Calculated properties

With r2SCAN, we obtain for Co3N (space group P6322) (remark: doubtful; without LO-TO splitting) a highest optical phonon frequency at Γ of 555 1/cm.
Calculations on TlPbGaF$_{6}$ (space group P3) with r2SCAN (remark: without LO-TO splitting) yield a highest optical phonon frequency at Γ of 524 1/cm.
With HSE06, we obtain for CdO (space group I4/m) (+3.6% uniaxial strain along [100]) (remark: without LO-TO splitting) a highest optical phonon frequency at Γ of 556 1/cm. When unstrained CdO (rocksalt, Fm-3m) is measured, the highest zone-centre phonon is 262 cm⁻¹ (infrared measurements).
With r2SCAN, we obtain for GeSi$_{10}$C (space group P3m1) (biaxially strained by -3% in the (0001) plane, cell otherwise fixed) (remark: without LO-TO splitting) a highest optical phonon frequency at Γ of 751 1/cm.
Calculations on CaMg$_{2}$Bi$_{2}$ (space group P$\bar{3}$m1) with PBEsol (remark: without LO-TO splitting) yield a highest optical phonon frequency at Γ of 234 1/cm.
Calculations on Mo2P3 (space group P-6m2) (+2.25% biaxial strain in the (0001) plane, other dimensions held) with HISS (remark: without LO-TO splitting) yield a highest optical phonon frequency at Γ of 579 1/cm.
Calculations on Cs$_{2}$Na$_{3}$LiSbAs (space group Pm) with r2SCAN (remark: without LO-TO splitting) yield a highest optical phonon frequency at Γ of 279 1/cm.
With SevenNet-l3i5 (machine-learned potential), we obtain for SrMg$_{4}$ (space group I4/m) (remark: without LO-TO splitting) a highest optical phonon frequency at Γ of 229 1/cm.
Calculations on Mg2ZrGeN4 (space group Pmn21) with r2SCAN (remark: without LO-TO splitting) yield a highest optical phonon frequency at Γ of 757 1/cm.
Calculations on indium tantalate (space group Cmmm) with HISS (remark: without LO-TO splitting) yield a highest optical phonon frequency at Γ of 851 1/cm. In experiments on InTaO4 (P2/c), the highest zone-centre phonon is 829 cm⁻¹ (powder, Raman scattering).
With PBEsol, we obtain for ZrFe$_{4}$Au (space group F$\bar{4}$3m) (-1.5% (001) biaxial strain) (remark: without LO-TO splitting) a highest optical phonon frequency at Γ of 330 1/cm.
Calculations on ZrPt$_{2}$SSe$_{5}$ (space group P3m1) (uniaxial [0001] strain of +1.5%) with rVV10 (remark: without LO-TO splitting) yield a highest optical phonon frequency at Γ of 291 1/cm.
Calculations on Ga2ZnGeO6 (space group R3) with HSE06 (remark: without LO-TO splitting) yield a highest optical phonon frequency at Γ of 714 1/cm.
Calculations on BaIn$_{2}$Ga$_{2}$ (space group I4/mmm) (+2.4% (110) biaxial strain) with PET-MAD-S 1.6 (machine-learned potential) (remark: without LO-TO splitting) yield a highest optical phonon frequency at Γ of 185 1/cm.
With PBEsol, we obtain for LuPb (space group Cmcm) (remark: without LO-TO splitting) a highest optical phonon frequency at Γ of 128 1/cm.
With HSE06, we obtain for RbMg$_{4}$P$_{2}$As (space group P4/mmm) (uniaxial [100] strain of +2.4%) (remark: without LO-TO splitting) a highest optical phonon frequency at Γ of 357 1/cm.
With r2SCAN+rVV10, we obtain for Au$_{2}$WS$_{4}$ (space group I$\bar{4}$2m) (lattice parameters set to Ag$_{2}$WS$_{4}$ values) (remark: without LO-TO splitting) a highest optical phonon frequency at Γ of 440 1/cm.
With r2SCAN, we obtain for V$_{2}$In (space group I4/mmm) (remark: without LO-TO splitting) a highest optical phonon frequency at Γ of 303 1/cm.
With PBEsol, we obtain for LiZrCu$_{4}$ (space group F$\bar{4}$3m) (shear strain of +1.5% between the [110] and [001] directions) (remark: without LO-TO splitting) a highest optical phonon frequency at Γ of 368 1/cm.
Calculations on SiNbC$_{2}$ (space group I4$_{1}$/amd) with PET-OMat-S (machine-learned potential) (remark: without LO-TO splitting) yield a highest optical phonon frequency at Γ of 741 1/cm.
With PET-OMAD-S (machine-learned potential), we obtain for Pt$_{5}$AuIn$_{2}$ (space group I4/mmm) (remark: without LO-TO splitting) a highest optical phonon frequency at Γ of 187 1/cm.
With HSE06, we obtain for rock-salt GaTe (space group Fm-3m) (+4.5% shear strain between [001] and [110]) (remark: without LO-TO splitting) a highest optical phonon frequency at Γ of 81 1/cm. When unstrained GaTe (monoclinic layered, C2/m) is measured, the highest zone-centre phonon is 280 cm⁻¹ (300 K, Raman spectroscopy).
Calculations on RbTlBa$_{2}$Br$_{6}$ (space group R3) with r2SCAN (remark: without LO-TO splitting) yield a highest optical phonon frequency at Γ of 131 1/cm.
With PBEsol, we obtain for WPd3 (space group I4/mmm) (+2% uniaxial strain along [110], other dimensions held) (remark: without LO-TO splitting) a highest optical phonon frequency at Γ of 229 1/cm.
Calculations on Sc6InBi2S3 (space group C2/m) with r2SCAN (remark: without LO-TO splitting) yield a highest optical phonon frequency at Γ of 345 1/cm.
Calculations on SrAl$_{2}$C$_{2}$ (space group P$\bar{3}$m1) with PBEsol (remark: without LO-TO splitting) yield a highest optical phonon frequency at Γ of 558 1/cm.
Calculations on tetragonal perovskite barium metaplumbate (+1% (100) biaxial strain) with PBEsol (remark: without LO-TO splitting) yield a highest optical phonon frequency at Γ of 582 1/cm.
Calculations on SrInFeF6 (space group P3m1) with r2SCAN (remark: without LO-TO splitting) yield a highest optical phonon frequency at Γ of 501 1/cm.
Calculations on spinel nickel germanate (+2% (001) biaxial strain) with r2SCAN (remark: without LO-TO splitting) yield a highest optical phonon frequency at Γ of 719 1/cm.
With MACE-MPA-0 (machine-learned potential), we obtain for MoRuNi$_{2}$ (space group Pmm2) (remark: without LO-TO splitting) a highest optical phonon frequency at Γ of 199 1/cm.
Calculations on Ra$_{2}$SeF$_{2}$ (space group I4/mmm) with r2SCAN (remark: without LO-TO splitting) yield a highest optical phonon frequency at Γ of 257 1/cm.
With PBEsol, we obtain for SnPbGe$_{3}$Si$_{3}$ (space group Pm) (-1% (001) biaxial strain) (remark: without LO-TO splitting) a highest optical phonon frequency at Γ of 393 1/cm.